Computed values

Formula & Symmetry & Method & Mean atomic volume [Å³/atom] & experimental value \\
\hline
Co$_5$Ga$_4$As$_2$ & R$\bar{3}$m & r²SCAN & 14.3 & - \\
half-Heusler TiCoSb & - & r2SCAN+rVV10 & 16.6 & - \\
NaGa3Te5 & P213 & r2SCAN+rVV10 & 30.0 & NaGa3Te5 (R32): volume 30.28 Å³/atom (diffraction) \\
RbPb$_{12}$MoS$_{14}$ & R$\bar{3}$ & r2SCAN+rVV10 & 26.1 & - \\
TiSn$_3$O$_8$ & P2/c & r2SCAN+rVV10 & 11.3 & - \\
Cs$_2$GeF$_6$ & Fm$\bar{3}$m & r2SCAN+rVV10 & 19.3 & volume 20.18 Å³/atom (diffraction) \\
AgBi$_2$Te$_4$ & R$\bar{3}$m & LDA & 29.3 & - \\
PbMg$_4$Zn$_{14}$Sn$_3$Te$_2$O$_{32}$ & C2 & HSE & 11.4 & - \\
Cs$_2$LiGaAs$_2$ & Ibam & optB86b-vdW & 28.8 & - \\
NaSr$_3$GaSb$_2$Te$_2$ & P2$_1$/c & r2SCAN+rVV10 & 33.4 & - \\
LuY2CuO6 & P-1 & r²SCAN & 12.7 & - \\
NbBBi & Cmcm & r²SCAN & 18.4 & - \\